Computed values

Formula & Space group & Case & lab value & Method & Remark & Result \\
\hline
BaSrBiAt & R3m & Na-for-Sr substitution, 1-in-7 replacement & - & PBEsol & - & computed largest gap near E_F 0.799 eV; computed electronic gap between occupied and empty levels 0.000 eV \\
Ti2Te3 & C2/m & (010) surface, 5.6 Å film & - & r²SCAN & - & surface energy per unit area 0.7 J/m² \\
NaIBr3 & P-1 & S-for-Br substitution (3-fold site), 1-in-18 replacement & - & CAM-B3LYP & - & computed electronic gap between occupied and empty levels 4.277 eV; total magnetic moment per cell 1 μ_B; largest local spin magnetic moment μ_spin 0.460 μ_B \\
CdGeBr4 & C2/m & 2D sheet, 2 ML & - & HSE12s & - & computed band-gap energy 3.5 eV \\
In3AlSbP2As & Ima2 & - & - & SCAN0 & doubtful: it includes the strain energy of another functional's geometry & E_mix (ref. In3AlP3As and In3AlSb3As, both Amm2) 39.78 meV per atom \\
Li2RaGeTeSe3 & Cm & - & - & HSE06 & - & cell volume per atom 28 A^3/atom \\
La2Ir3RhSi4 & P-4m2 & - & - & AM05 & - & electronic density of states near the Fermi level (within about 0.4 eV) 0.437 states/eV per atom \\
YAlCO & P63mc & - & - & MACE-MPA-0 (machine-learned potential) & - & lowest zone-center optical phonon frequency (negative if imaginary) 96.84 cm^-1 \\
YMnGeO5 & P-1 & - & - & HSE06 & - & length of lattice vector a 5.501 angstrom; cell length b 5.685 angstrom; lattice parameter c 6.861 angstrom \\
CaYIr4 & F-43m & Lu-for-Y substitution, 1-in-4 replacement & - & r²SCAN & - & substitution energy 0.1 eV \\
(100)-oriented HfTa4Si3 surface & I4/mcm & 10.0 Å thick layer & - & r²SCAN & - & workfunction 4.6 eV \\
TbTiSi & P4/nmm & - & ordered moment 8.5 μB (for Tb, give or take 0.3, at 2 K, by neutron diffraction, on a powder) & r²SCAN+SOC & doubtful & electronic density of states near the Fermi level (within about 0.4 eV) 0.878 states/eV per atom; largest local spin magnetic moment μ_spin 6.000 μ_B; maximum on-site orbital magnetic moment (absolute value) 0.377 μ_B \\
ZrCu2Sn & P63/mmc & (10-10) surface, 3.7 Å film & - & HSE12s & - & electronic density of states near the Fermi level (within about 0.2 eV) 0.247 states/eV per atom \\
Ag4InBi & F-43m & neutral In-on-Bi antisite, 24-atom cell, from the pure elements & - & HSE06 & doubtful: it includes the strain energy of another functional's geometry & E_form 0.0 eV \\
Li2MgBr4 & Cmmm & Bi-for-Mg substitution, 1-in-8 replacement & - & HSE06 & doubtful: differences from other cells or methods may come from unequal k-meshes, smearings or other settings & largest local spin magnetic moment μ_spin 0.426 μ_B \\
(100)-oriented Ga2AlSb3 surface & Cmc2_1 & 13.0 Å thick layer & - & r²SCAN+D3(BJ)-ATM & - & EA 3.8 eV \\
Au4In3Sb & Pmm2 & - & - & WC & - & electronic density of states near the Fermi level (within about 0.4 eV) 0.346 states/eV per atom \\
SrLaSi4 & I-4m2 & (100) surface, 4.4 Å film & - & r²SCAN+SOC & - & workfunction 3.0 eV \\
(11-20)-oriented PtPdSi4 surface & R-3m & 8.2 Å thick layer & - & LDA & - & workfunction 4.8 eV \\
Mn2SnS6 & C2/m & - & - & LDA & doubtful: the moment doesn't fit the electron count, so bands are partly filled on this k-mesh & largest local spin magnetic moment μ_spin 2.829 μ_B \\
CaNi3Cu2 & P6/mmm & Au-for-Ni substitution, 1-in-18 replacement & - & r²SCAN+rVV10 & - & electronic density of states near the Fermi level (within about 0.4 eV) 0.844 states/eV per atom \\
Hf3Zr3C4N2 & P-3m1 & neutral antisite C on the N sublattice, 36-atom supercell & - & r²SCAN+D3(BJ)-ATM & - & electronic density of states near the Fermi level (within about 0.4 eV) 0.164 states/eV per atom \\
MgPb3S3Se & Cm & - & - & PBEsol & - & harmonic mean of the directional hole effective masses 0.211 m_0; polycrystalline shear modulus in the Voigt-Reuss-Hill approximation 30.17 GPa; isotropic Young's modulus in the Voigt–Reuss–Hill (VRH) scheme 76.94 GPa; Poisson's ratio from the Hill-averaged bulk and shear moduli 0.275; longitudinal sound velocity v_l (polycrystalline) 3.731 km/s \\
CuGaSn2O6 & R3 & neutral Ga vacancy, 40-atom cell, from the pure elements & - & r²SCAN & doubtful: a missing or small moment may come from starting with too little spin, or none & E_form 4.0 eV \\